Simulation summary

CHGNet 0.3.0 (machine-learned potential) predicts that As1 La2 P4 Sc3 in Imm2 (+0.8% biaxial strain in the (010) plane) has a cell volume per atom of 23 Å³ per atom. PBE0+SOC gives S4 Sr1 W1 in I41/a a cell volume per atom of 27 Å³ per atom. hybrid DFT (HSE06) gives Co1 Ga1 Mn1 W1 in I4/mmm a cell volume per atom of 12 Å³ per atom. MACE-MPA-0+D3(BJ) (machine-learned potential) predicts that Ba2AlNbO6 in Fm-3m has a cell volume per atom of 13 Å³ per atom. PET-OMAD-S (machine-learned potential) predicts that La1 O4 Ta1 in P2/c has a cell volume per atom of 14 Å³ per atom. In the lab, La1 O4 Ta1 (Cmc21) shows a volume of 13.61 Å³/atom (diffraction). DFT (r2SCAN) predicts that Au1 Ge1 Mn2 in P4/mmm has a cell volume per atom of 16 Å³ per atom. DFT-PBEsol gives Ba3 Bi2 Ca3 H3 Sb1 in R32 a cell volume per atom of 28 Å³ per atom. r²SCAN+rVV10 predicts that Bi2 Cr3 in R-3m has a cell volume per atom of 18 Å³ per atom. DFT (r2SCAN) gives Mg1 O6 Sr1 Ti2 in Fm-3m a cell volume per atom of 11 Å³ per atom. HISS gives Al3 As2 B1 N2 in P3m1 a cell volume per atom of 14 Å³ per atom. DFT-PBEsol gives BaAuSn3 in I4mm a cell volume per atom of 28 Å³ per atom. Experimentally, it has a volume of 27.75 Å³/atom (293 K, diffraction). DFT (r2SCAN) predicts that Ba2 La1 Nb1 O6 in R-3 has a cell volume per atom of 16 Å³ per atom. Experimentally, Ba2 La1 Nb1 O6 (C2/m) has a volume of 15.61 Å³/atom (300 K, diffraction).